Crystal & Space group & Case & Theory & Remark & Result & measured \\
\hline
trigonal PdTe₂ (palladium telluride) & P3̄m1, no. 164 & bromine dopant on a tellurium site (Br(Te)), +0.8% (0001) epitaxial strain, dopant fraction 1/18 & DFT-PBE & - & density of states within about 0.4 eV of the Fermi energy 0.454 states/eV per atom & - \\
(001)-oriented tetragonal Ag-Cu-Sn compound AgCuSn surface & I4/mmm, no. 139 & 19.2 Å thick film & DFT-PBEsol & - & density of states within about 0.2 eV of the Fermi energy 0.322 states/eV per atom & - \\
(112̄0)-oriented trigonal ZnSiN₂ surface & P3m1, no. 156 & 9.1 Å thick film & HSEsol & - & conduction band minimum below the vacuum level 3.59 eV & - \\
(112̄0)-oriented 2H-GaSb surface & - & 6.5 Å thick film & PET-OMat-S+D3(BJ) (machine-learned potential) & - & surface energy 0.63 J m⁻² & - \\
ZrTiO4 & Pmma & - & DFT (r2SCAN) & - & atomic volume 12.9 Å3/atom & - \\
tetragonal SrCu₂Sb₂ (strontium copper antimonide) & P4/nmm, no. 129 & (100)-oriented surface, 11.5 Å thick film & PET-OMat-S (machine-learned potential) & - & surface energy 0.52 J m⁻² & - \\
MgMnTi2O6 & R3 & neutral Ti-on-Mn antisite, 40-atom cell & DFT-PBE & - & average outward breathing displacement of the defect's nearest neighbours -0.089 Å; largest atomic shift in the host crystal 0.112 Å & - \\
cubic ZrTi₃N₄ (zirconium titanium nitride) & Pm3̄m, no. 221 & neutral vacancy on the zirconium sublattice (V(Zr)), 32-atom host supercell & LAK & - & density of states within about 0.4 eV of the Fermi energy 0.385 states/eV per atom & - \\
Ge2Si9C & P3m1 & - & GFN1-xTB (tight binding) & doubtful: the average over energy may be far from the value at the Fermi level itself, and can even change the other way & density of states within about 0.4 eV of the Fermi energy 0.154 states/eV per atom & - \\
rhombohedral MgSnN₂ (magnesium tin nitride) & R3m, no. 160 & (112̄0)-oriented surface, 6.8 Å thick film & PBE+D3(BJ) & - & calculated lowest direct bandgap 0.419 eV & bulk MgSnN2 (alloy, Fm-3m): band gap 2.3 eV \\
rhombohedral Li₂BiNbO₆ (lithium bismuth niobium oxide) & R3̄, no. 148 & (112̄0)-oriented surface, 5.1 Å thick film & HSE06@PBE & - & calculated band-gap energy 2.81 eV & - \\
(100)-oriented orthorhombic Sn₃Se₂Te surface & Immm, no. 71 & 8.7 Å thick film & DFT (r2SCAN) & - & conduction band minimum below the vacuum level 3.86 eV & - \\